Calculated properties

crystal; space group; system; measured; functional; remark; result
ordered Ge₂.₅Si₂.₅C; No. 8; under uniaxial strain of +0.8% in the [010] direction; -; r²SCAN; -; "unit-cell edge length a 19.07 angstrom; lattice constant b 3.667 angstrom; c 6.420 angstrom; D_calc 4.130 g/cc; mean nearest-neighbour distance 2.145 angstrom; shortest center-to-vertex distance in the Si coordination polyhedron 1.976 angstrom"
InBi₂O₄F; No. 12; -; -; r²SCAN; -; "unit-cell edge length a 10.64 angstrom; lattice constant b 3.426 angstrom; c 6.802 angstrom; D_calc 9.080 g/cc; mean nearest-neighbour distance 2.272 angstrom; conventional-cell β 114.7 deg"
Co₄HfGe₆; No. 121; under uniaxial strain of -0.5% in the [110] direction; -; r²SCAN; -; "unit-cell edge length a 6.133 angstrom; c 8.529 angstrom; D_calc 8.799 g/cc; mean nearest-neighbour distance 2.336 angstrom; shortest center-to-vertex distance in the Hf coordination polyhedron 2.774 angstrom; first-shell Hf bond distance (max.) 3.453 angstrom"
Ga2B3N5; Cm; -1.5% biaxial strain in the (010) plane; -; HSE06; -; "unit-cell edge length a 9.019 angstrom; lattice constant b 2.785 angstrom; c 6.820 angstrom; D_calc 5.295 g/cc; mean nearest-neighbour distance 1.617 angstrom; shortest center-to-vertex distance in the N coordination polyhedron 1.519 angstrom"
V2NiRu7Si6; Fmm2; -0.75% biaxial strain in the (001) plane; -; r²SCAN; -; "unit-cell edge length a 8.158 angstrom; lattice constant b 8.168 angstrom; c 11.88 angstrom; D_calc 8.695 g/cc; mean nearest-neighbour distance 2.426 angstrom; shortest center-to-vertex distance in the V coordination polyhedron 2.474 angstrom"
AlZnCuO₃; No. 156; -; -; r²SCAN+D3(BJ); -; "unit-cell edge length a 2.882 angstrom; c 7.953 angstrom; D_calc 5.920 g/cc; mean nearest-neighbour distance 1.981 angstrom"
Fe2Si; P-62m; at 1.5 GPa; Fe2Si (phase not stated) at ambient pressure: density 7 g/cm³; PBEsol; -; "unit-cell edge length a 6.486 angstrom; c 2.685 angstrom; D_calc 7.117 g/cc; mean nearest-neighbour distance 2.353 angstrom; shortest center-to-vertex distance in the Fe coordination polyhedron 2.307 angstrom; first-shell Fe bond distance (max.) 2.685 angstrom"
hexagonal CrSi₂; -; under uniaxial strain of +1% in the [0001] direction; "unstrained CrSi2 (C40, P6222): density 4910 kg/m³; unstrained CrSi2 (γ hP9, P6222): a = 4.42 Å"; r²SCAN; -; "unit-cell edge length a 4.357 angstrom; c 6.379 angstrom; D_calc 5.138 g/cc; mean nearest-neighbour distance 2.469 angstrom; shortest center-to-vertex distance in the Cr coordination polyhedron 2.472 angstrom; first-shell Cr bond distance (max.) 2.520 angstrom"
C4H10Se; P1; -; -; r²SCAN+D3(BJ); doubtful; "unit-cell edge length a 4.988 angstrom; c 10.57 angstrom"
Bi2AlS4I; C2/m; +2% biaxial strain in the (001) plane; -; r²SCAN; -; "unit-cell edge length a 12.40 angstrom; lattice constant b 3.908 angstrom; c 10.14 angstrom; D_calc 5.364 g/cc; mean nearest-neighbour distance 2.616 angstrom; shortest center-to-vertex distance in the S coordination polyhedron 2.343 angstrom"
PtSn₂S₃Se₃; No. 156; under biaxial strain of +0.8% in the (0001) plane; -; HSE06+D3; -; "unit-cell edge length a 3.716 angstrom; c 17.58 angstrom; D_calc 6.047 g/cc; mean nearest-neighbour distance 2.556 angstrom; shortest center-to-vertex distance in the Se coordination polyhedron 2.486 angstrom; first-shell Se bond distance (max.) 2.671 angstrom"
Ir₂P₃N; No. 4; -; -; r²SCAN; -; "unit-cell edge length a 5.541 angstrom; lattice constant b 5.628 angstrom; c 5.695 angstrom; D_calc 9.772 g/cc; mean nearest-neighbour distance 2.040 angstrom; conventional-cell β 109.9 deg"
rock salt SrO; -; -; a = 5.14 Å, density 5.1 g/cm³ (rock-salt); HSE06; -; "unit-cell edge length a 5.166 angstrom; D_calc 4.992 g/cc; mean nearest-neighbour distance 2.583 angstrom; shortest center-to-vertex distance in the O coordination polyhedron 2.583 angstrom; first-shell O bond distance (max.) 2.583 angstrom"
Al₅NiRu₄; No. 12; -; -; r²SCAN; -; "unit-cell edge length a 12.57 angstrom; lattice constant b 4.188 angstrom; c 5.122 angstrom; D_calc 7.655 g/cc; mean nearest-neighbour distance 2.534 angstrom; conventional-cell β 105.9 deg"
LiNbO3-type ZnSnO3; R3c; -; a = 5.262, c = 14.003 Å (powder); HSE06; -; "unit-cell edge length a 5.274 angstrom; c 14.04 angstrom; D_calc 6.836 g/cc; mean nearest-neighbour distance 2.012 angstrom; shortest center-to-vertex distance in the Sn coordination polyhedron 2.040 angstrom; first-shell Sn bond distance (max.) 2.098 angstrom"
ordered SnS₀.₅Se₁.₅; No. 31; -; -; r²SCAN+rVV10; -; "unit-cell edge length a 3.789 angstrom; lattice constant b 6.555 angstrom; c 12.38 angstrom; D_calc 5.468 g/cc; mean nearest-neighbour distance 2.653 angstrom"
MgAg₂SiO₄; No. 82; 2 GPa; -; HSE06; -; "unit-cell edge length a 4.947 angstrom; c 8.394 angstrom; D_calc 5.370 g/cc; mean nearest-neighbour distance 1.857 angstrom; shortest center-to-vertex distance in the Mg coordination polyhedron 1.936 angstrom; first-shell Mg bond distance (max.) 1.936 angstrom"
rock-salt TaC; Fm-3m; -; a = 4.445 Å (X-ray diffraction), density 14.3 g/cm³ (face-centred cubic); r²SCAN; -; "unit-cell edge length a 4.468 angstrom; D_calc 14.37 g/cc; mean nearest-neighbour distance 2.234 angstrom; shortest center-to-vertex distance in the C coordination polyhedron 2.234 angstrom; first-shell C bond distance (max.) 2.234 angstrom"
Re₂Nb₂S₅Te₃; No. 156; under biaxial strain of +1% in the (0001) plane; -; r²SCAN+D3(BJ); -; "unit-cell edge length a 3.406 angstrom; c 24.94 angstrom; D_calc 7.300 g/cc; mean nearest-neighbour distance 2.537 angstrom; shortest center-to-vertex distance in the Re coordination polyhedron 2.387 angstrom; first-shell Re bond distance (max.) 2.688 angstrom"
Ruddlesden-Popper SnSr₂O₄; No. 139; -; a = 4.037, c = 12.53 Å (K2MgF4 type); HSE06; -; "unit-cell edge length a 4.060 angstrom; c 12.61 angstrom; D_calc 5.719 g/cc; mean nearest-neighbour distance 2.144 angstrom; shortest center-to-vertex distance in the Sr coordination polyhedron 2.404 angstrom; first-shell Sr bond distance (max.) 2.404 angstrom"
InGaNSb; P3m1; -; -; r²SCAN; -; "unit-cell edge length a 3.431 angstrom; c 16.30 angstrom; D_calc 6.402 g/cc; mean nearest-neighbour distance 2.360 angstrom; shortest center-to-vertex distance in the Ga coordination polyhedron 1.891 angstrom; first-shell Ga bond distance (max.) 2.077 angstrom"
Bi₂Ru₆Ti₄SbAs; No. 8; under biaxial strain of -1% in the (001) plane; -; r²SCAN; -; "unit-cell edge length a 14.15 angstrom; lattice constant b 4.366 angstrom; c 7.710 angstrom; D_calc 10.00 g/cc; mean nearest-neighbour distance 2.561 angstrom; shortest center-to-vertex distance in the Sb coordination polyhedron 2.579 angstrom"
InGaZnO4; R3m; -; InGaZnO4 (R-3m): density 6.1 g/cm³ (single crystal, epitaxial film, X-ray reflectivity); r²SCAN; -; "unit-cell edge length a 3.311 angstrom; c 25.76 angstrom; D_calc 6.395 g/cc; mean nearest-neighbour distance 1.981 angstrom"
monoclinic WZnO₄; -; -; a = 4.689 Å (single crystal, 293 K, single-crystal X-ray diffraction, on the paper's own axes), density 7.872 g/cm³ (wolframite, 298 K, X-ray diffraction); PBEsol; -; "unit-cell edge length a 4.671 angstrom; lattice constant b 5.717 angstrom; c 4.927 angstrom; D_calc 7.905 g/cc; mean nearest-neighbour distance 1.881 angstrom; conventional-cell β 90.61 deg"